First-principles data

| formula | space group | case | method | remark | result | observed |
|---|---|---|---|---|---|---|
| AlPt₂Ca₂ | Immm | uniaxial strain ∥ [001]: +1.5% | HSE06 | - | near-Fermi-level density of states (DOS, window half-width ≈ 0.2 eV) 0.300 states/eV per atom | - |
| Mg3P2O8 | Cmce | - | PET-MAD-S 1.6 (machine-learned potential) | - | V/N 9.8 Å3/atom | Mg3P2O8 (P21/c): volume = 12.18 Å³/atom (diffraction) |
| Ag₂CuAu₉ | Cmmm | under 8 GPa pressure | PBEsol | - | near-Fermi-level density of states (DOS, window half-width ≈ 0.4 eV) 0.264 states/eV per atom | - |
| ZnCo₃Ca₂ | R3̄m | - | PBEsol | - | heat of formation 0.04 eV atom⁻¹ | - |
| ordered SnZn₂S₀.₅Se₂.₅ | Cm | - | PBEsol | - | calculated minimum direct energy gap 1.443 eV | - |
| Co₂BaSi | Pmmn | - | r2SCAN | - | heat of formation -0.25 eV atom⁻¹ | - |
| Pb₂HfCaO₆ | P4mm | - | r2SCAN | doubtful | mean radius of the first coordination shell around the hafnium site 1.930 angstrom | - |
| AlGaSe₃ | Cmc2₁ | uniaxial strain ∥ [001]: +1% | r2SCAN+D3(BJ) | - | lattice parameter a 3.778 angstrom; b-axis lattice constant 19.71 angstrom; unit cell dimension c 6.286 angstrom; calculated density 4.735 g/cm3; average nearest-neighbor distance 2.411 angstrom; distance from selenium to the closest atom in its first coordination shell 2.368 angstrom | - |
| RuCo6Ag3 | P3m1 | +1.2% uniaxial strain along [1-100] | PBEsol | - | magnetic moment per atom 0.92 μB/atom | - |
| CaSc2Pt3 | P4/mmm | +1.5% uniaxial strain along [001] | MACE-MPA-0 (machine-learned potential) | - | V/N 19.2 Å3/atom | - |
| Au₃Co₂Ti₃ | P6̄2m | under 4 GPa pressure | PBEsol | - | calculated Eg 0.00 eV | - |
| GaRh₂Mn | I4/mmm | - | PBEsol+SOC | - | near-Fermi-level density of states (DOS, window half-width ≈ 0.2 eV) 0.652 states/eV per atom; maximum atom-resolved spin moment 3.424 μ_B; magnitude of the largest atomic orbital magnetic moment 0.033 μ_B | - |
| Au₇Ru | Fm3̄m | - | r2SCAN | - | near-Fermi-level density of states (DOS, window half-width ≈ 0.2 eV) 0.867 states/eV per atom | - |
| BaPdLiGa | R3m | - | PBEsol | - | Debye temperature derived from elastic moduli 182.8 K | - |
| AlGa₄InAs₆ | Pmm2 | - | LDA | - | calculated minimum direct energy gap 0.257 eV | - |
| BiBaSe₂F | P4/nmm | - | HSE06 | - | calculated minimum direct energy gap 1.105 eV | - |